Crystal, Space group, Case, Theory, Remark, Result, experimental value
marcasite-type RuAs2, -, +1% biaxial strain in the (001) plane, SevenNet-l3i5+D3(BJ) (machine-learned potential), -, "energy relative to the unstrained cell 3.809 meV/atom; mean in-plane stress, positive in tension 3.592 GPa", -
AlN, P63/mmc, at 2 GPa, LDA, -, computed band gap 1.82 eV, "AlN (wurtzite, P63mc) at ambient pressure: band gap = 5.9 eV (300 K)"
InSbSeTe2, "R3m, rhombohedral", -, optB88-vdW, doubtful: the gap is so narrow that the bands may be crossed or inverted, computed smallest direct gap 0.252 eV, -
cubic HfPbO3, -, -, PBEsol, without LO-TO splitting, highest zone-center phonon frequency 580 cm⁻¹, -
SbTaBi2Cl2, P-6m2, -, rev-vdW-DF2, -, computed band gap 0.00 eV, -
In6P5As, "Pm, monoclinic", -, PBEsol, -, mean electron effective mass 0.03 electron masses, -
cubic SrF2, -, +0.8% biaxial strain in the (110) plane, PBEsol, -, "energy relative to the unstrained cell 0.505 meV/atom; mean in-plane stress, positive in tension 0.974 GPa", -
ordered In0.5Ga0.25Al0.25Sb, "R3m, rhombohedral", -, PBE, -, bulk modulus 41 GPa, -
h-BN, P63/mmc, -2% uniaxial strain along [1-100], rev-vdW-DF2, -, volume 8.8 Å³ per atom, unstrained BN (P63/mmc): volume = 9.04 Å³/atom (diffraction)
InScAsI, P-6m2, on the lattice of InGaAsI, LDA, doubtful: it relaxed to a cell whose proportions differ from the given one's by over 8%, computed band gap 0.00 eV, -
bcc In, -, -, r2SCAN, doubtful: it includes the strain energy of another functional's geometry, energy relative to the Pm-3m structure -20.20 meV/atom, -
SnAlAu2, "P-6m2, hexagonal", -2.25% uniaxial strain along [0001], PBEsol, -, volume 20.1 Å³ per atom, -
Ti4VCrC4, C2/m, -3.6% biaxial strain in the (001) plane, LDA, -, lattice constant a 14.34 Å; lattice constant b 2.858 Å; lattice constant c 4.942 Å; density 5.654 g/cm³; mean distance to the nearest neighbour 2.018 Å; shortest distance from C to its first shell of neighbours 2.016 Å, -
AlB5N6, R32, +1% biaxial strain in the (0001) plane, GFN1-xTB (tight binding), -, "energy relative to the unstrained cell 5.468 meV/atom; mean in-plane stress, positive in tension 8.398 GPa", -
B2 CoFe, Pm-3m, -1% uniaxial strain along [110], CHGNet 0.3.0 (machine-learned potential), -, lowest optical phonon at the zone centre (negative if imaginary) 155.3 cm⁻¹, -
ordered CdS0.5Se0.5, "R3m, rhombohedral", R3m order with 12% unlike pairs, Stillinger-Weber (force field), -, energy relative to the R3m order with 25% unlike pairs -0.002 meV/atom, -
ordered Sn0.25Ge0.5Si0.25O2, "P3, trigonal", -, PBE, -, volume 18.9 Å³ per atom, -
AlB3N4, "P-6m2, hexagonal", at 4 GPa, GFN1-xTB (tight binding), -, volume 9.8 Å³ per atom, -
RhNb, "Pmma, orthorhombic", -2% uniaxial strain along [010], PBE, -, density of states within about 0.2 eV of the Fermi level 0.977 states/eV per atom; mean Fermi velocity 4.167 10⁵ m/s, -
NiTa2O6, P-1, -, PET-OMat-S (machine-learned potential), -, volume 12.9 Å³ per atom, NiTa2O6 (P42/mnm): volume = 11.33 Å³/atom (diffraction)
SrCa, Pm-3m, -, PBE, doubtful: it includes the strain energy of another functional's geometry, energy relative to the Pmma structure 12.14 meV/atom, -
Cu4NiCo, "R-3m, rhombohedral", -, PBEsol, -, density of states within about 0.2 eV of the Fermi level 1.184 states/eV per atom; spin polarisation near the Fermi level -55.18 %; largest spin moment on one atom 1.427 μB, -
ordered In0.5Al0.5P, "P-6m2, hexagonal", -, MACE-MPA-0 (machine-learned potential), -, volume 22.5 Å³ per atom, -
rock salt TiN, "Fm-3m, cubic", -3% uniaxial strain along [001], LDA, -, "density of states within about 0.2 eV of the Fermi level 0.381 states/eV per atom; mean Fermi velocity 7.624 10⁵ m/s; energy relative to the unstrained cell 19.55 meV/atom; uniaxial stress, positive in tension -23.49 GPa", -
IrCo3Si4, R3, -, SevenNet-0 (machine-learned potential), -, volume 11.7 Å³ per atom, -
NbLi5O5, "C2/m, monoclinic", -, PBEsol, -, mean distance from the Nb site to its 6 nearest neighbours 1.985 Å, -
CdHgS2, P3m1, -0.75% biaxial strain in the (0001) plane, PBEsol, -, lowest optical phonon at the zone centre (negative if imaginary) 31.74 cm⁻¹, -
HfCa4N4, "P-1, triclinic", +2% biaxial strain in the (100) plane, PBE0@PBE, -, computed band gap 2.81 eV, -
B2 ErZn, Pm-3m, -, PBEsol, -, volume 21.6 Å³ per atom, -
WPb2O5, "C2/m, monoclinic", -, PBEsol, -, computed smallest direct gap 3.114 eV, "WPb2O5 (C2/c): band gap = 3.4 eV (powder, UV/Vis reflectance edge)"
W4SSe7, P3m1, "+3.6% uniaxial strain along [1-100], other dimensions held", GFN1-xTB (tight binding), -, "energy relative to the unstrained cell 12.71 meV/atom; uniaxial stress, positive in tension 5.811 GPa", -
V6GaGe, Pm-3, -, PBEsol, -, net magnetic moment 0.16 μB per atom, -